[HSE06@PBE] Sn3GeO8 in Pmmm, no. 47, N-on-O substitution (site 4 of 4), site fraction 1/16 (remark: doubtful: differences from other cells or methods may come from unequal k-meshes, smearings or other settings): largest on-site spin moment = 0.302 μ_B
[TM] CaCoF5 in C2/c, no. 15 (remark: not the ground state): largest on-site spin moment = 3.183 μ_B
[r2SCAN] CaCuW2O8 in P-1, no. 2: largest on-site spin moment = 0.682 μ_B
[r2SCAN] ZrGeO4 in I41/a, Bi substituting for Zr, 25% Bi: largest on-site spin moment = 0.167 μ_B
[HISS] NbMnIrAl in F-43m, no. 216, (1 1 0) surface plane, slab thickness = 6.4 Å: largest on-site spin moment = 4.296 μ_B
[PBEsol] La2CoPtO6 in P21/c: largest on-site spin moment = 2.354 μ_B; vs experiment: ordered moment = 2.8 μB (monoclinic double perovskite, for Co, 12 K, neutron powder diffraction)
[LDA] Fe2CoGe in F-43m, (110) surface, 4.0 Å film: largest on-site spin moment = 2.552 μ_B
[r2SCAN] LiMnF4 in P2_1/c, no. 14, (0 1 0) surface plane, slab thickness = 11.6 Å: largest on-site spin moment = 3.433 μ_B
[PBEsol] YInO3 in P6_3cm, no. 185, Mo-on-In substitution, site fraction 1/6 (remark: doubtful: the result may have an error that comes from the set-up or the analysis): largest on-site spin moment = 0.507 μ_B
[WC] RbMnBr3 in P63/mmc (remark: not the ground state): largest on-site spin moment = 4.464 μ_B; vs experiment: ordered moment = 3.6 μB (CsNiCl3 type, for Mn, extrapolated to 0 K, neutron diffraction)
[PBEsol] FeTi2O5 in Cmcm, no. 63: largest on-site spin moment = 3.420 μ_B
[r2SCAN] In3Al3PAs5 in R3, neutral In vacancy, 24-atom cell: largest on-site spin moment = 0.412 μ_B